## CrMoN2 (space group #194), +1.2% biaxial strain in the (0001) plane
optB88-vdW results
V/N: 9.3 Å³ per atom

## HgSSeZn (space group #160), +1% biaxial strain in the (0001) plane
CHGNet 0.3.0 (machine-learned potential) results
V/N: 25.1 Å³ per atom

## CGeSi2 (space group #122), +1% biaxial strain in the (001) plane
DFT-PBEsol results
V/N: 15.0 Å³ per atom

## ordered Hf0.5Zr0.5C (space group #166)
DFT-PBEsol results
V/N: 12.5 Å³ per atom

## Mg2CdZnO4 (space group P3m1)
DFT-PBEsol results
V/N: 13.0 Å³ per atom

## CHfN2Ti2 (space group #139)
DFT-r2SCAN results
V/N: 10.6 Å³ per atom

## Cd2Hg3Se2Te3 (space group #44), -3% biaxial strain in the (001) plane
PET-OMat-S (machine-learned potential) results
V/N: 33.4 Å³ per atom

## cubic F2Sr (space group #225), +1.6% biaxial strain in the (110) plane
DFT-PBEsol results
V/N: 16.3 Å³ per atom
observed: unstrained F2Sr (Fm-3m): volume 16.26 Å³/atom (diffraction)

## Co4Pd3Ni (space group Amm2)
DFT-PBEsol results
V/N: 12.1 Å³ per atom

## ordered In0.4Ga0.6P (space group #160)
MACE-MPA-0 (machine-learned potential) results
V/N: 23.2 Å³ per atom

## HfO4W (space group #119)
DFT-PBE results
V/N: 12.6 Å³ per atom

## ordered NiGe0.5Si0.5 (space group #26), +2.4% biaxial strain in the (001) plane
DFT-PBEsol results
V/N: 12.8 Å³ per atom

## VW2MoSi8 (space group P2/m), +1% biaxial strain in the (010) plane
PET-MAD-S 1.6 (machine-learned potential) results
V/N: 13.3 Å³ per atom

## Cl2V (space group #12)
PET-OMat-S+D3(BJ) (machine-learned potential) results
remark: doubtful: it relaxed to a cell whose proportions differ from the given one's by over 8%
V/N: 20.8 Å³ per atom

## TiCuAl2 (space group R3m)
EAM (force field) results
V/N: 15.9 Å³ per atom

## CaZrRh2In10 (space group Pmmm)
PET-MAD-S 1.6 (machine-learned potential) results
V/N: 22.3 Å³ per atom

## Sr2SnTiO6 (space group Pmm2)
SevenNet-0 (machine-learned potential) results
V/N: 13.2 Å³ per atom

## monoclinic HfO2, +2.4% biaxial strain in the (001) plane
PET-MAD-S 1.6 (machine-learned potential) results
V/N: 11.9 Å³ per atom
observed: unstrained HfO2 (P21/c): volume 11.53 Å³/atom (diffraction)

## CoFeNi2 (space group #99), +1% uniaxial strain along [001]
MACE-MPA-0 (machine-learned potential) results
V/N: 11.2 Å³ per atom

## I6Na2PbSn (space group #123)
DFT-PBEsol results
V/N: 46.8 Å³ per atom

## CdSeSnTe (space group #123)
vdW-DF-cx results
V/N: 27.2 Å³ per atom

## BCZr2 (space group #123)
DFT-PBEsol results
V/N: 13.5 Å³ per atom

## InLaNi2O6 (space group #146)
PET-OMat-S (machine-learned potential) results
V/N: 11.5 Å³ per atom

## Nb2Ru2TaW (space group #99), +1.5% biaxial strain in the (110) plane
DFT (LDA) results
V/N: 15.7 Å³ per atom

## ordered Ga0.5Al0.5P (space group #160)
DFT (LDA) results
V/N: 19.9 Å³ per atom

## InN5Sc2Y2 (space group #71), at 6 GPa
DFT-PBEsol results
V/N: 12.4 Å³ per atom

## YBi2 (space group Cmce)
DFT-PBE results
V/N: 30.8 Å³ per atom

## CHfNW (space group #160)
MACE-MPA-0 (machine-learned potential) results
V/N: 11.1 Å³ per atom

## GaInSeTe (space group #46), +1% uniaxial strain along [100]
DFT-PBEsol results
V/N: 26.7 Å³ per atom

## TaNbWC3 (space group P3m1)
DFT-PBEsol results
V/N: 10.7 Å³ per atom

## ordered W0.5Mo0.5Al5 (space group #149)
RPBE+SOC results
V/N: 15.7 Å³ per atom

## KNiV3O9 (space group R3)
PBE+U results
V/N: 18.3 Å³ per atom